crystal  space group  case  method  remark  result  lab value
GeSb$_2$S$_4$  I-4m2  -  PBEsol  -  volume 22.5 Å3/atom  -
Ga$_2$Te$_3$  -  two-dimensional structure  PBE+D4  -  vacuum work function 5.14 eV  -
Cs4RhAgC4  P-3m1  -  PBE  -  directional harmonic mean hole mass ⟨1/m$_h$*⟩⁻¹ 4.572 m0  -
SiGe  Pm  +1.6% uniaxial strain along [010], other dimensions held  PW91  doubtful: the gap is so narrow that the bands may be inverted  electron effective mass 0.13 m0  -
TiF$_2$Cl$_2$  Cmmm  -  rev-vdW-DF2  -  computed lowest direct bandgap 1.225 eV  -
Li$_2$TaNbO$_6$  R-3  -  MACE-MPA-0 (machine-learned potential)  -  elastic modulus C$_{44}$ 105.3 GPa  -
Ba3ZrSn2O9  Cmmm  -  SevenNet-0 (machine-learned potential)  without LO-TO splitting  top zone-centre optical mode 711 cm-1  -
willemite-II Si3N4  I-43d  at 15 GPa  PBEsol  -  volume 9.1 Å3/atom  Si3N4 (P63/m) at ambient pressure: volume 10.39 Å³/atom (150 K, diffraction)
wurtzite MgO  -  applied [1-100]–[11-20] shear of +3.38%  PBEsol  -  ΔE vs. the undeformed cell 1.959 meV per atom; shear component of the stress tensor 1.520 GPa  -
WMoSe$_2$Te$_2$  P-6m2  +1.5% biaxial strain parallel to (0001)  revPBE  doubtful: the gap is so narrow that the bands may be inverted  directional harmonic mean hole mass ⟨1/m$_h$*⟩⁻¹ 0.586 m0  -
RhFeCoSi  F-43m  -  MACE-MPA-0 (machine-learned potential)  -  lowest zone-center optical phonon frequency (negative if imaginary) 189.0 cm-1  -
Ti$_4$Mo$_4$C$_5$  Cm  +2% biaxial strain parallel to (010)  PBE  -  volume 12.4 Å3/atom  -
BiScSeTe$_2$  -  two-dimensional structure, +4.8% uniaxial strain along the shortest lattice vector  PBEsol  -  computed lowest direct bandgap 0.773 eV  -
LaRu$_3$Si$_2$  P6/mmm  (0001) in-plane biaxial strain of +2.4%, no out-of-plane cell relaxation  LDA  -  DOS within ~0.2 eV of E$_F$ 0.938 states/eV per atom  -
Co  Fm-3m  -  PBEsol  -  B$_0$ 239 GPa  bulk modulus 182 GPa (300 K)
Cd$_2$BiTaO$_6$  R-3  -3% biaxial strain parallel to (0001)  PBEsol  -  computed lowest direct bandgap 2.029 eV  -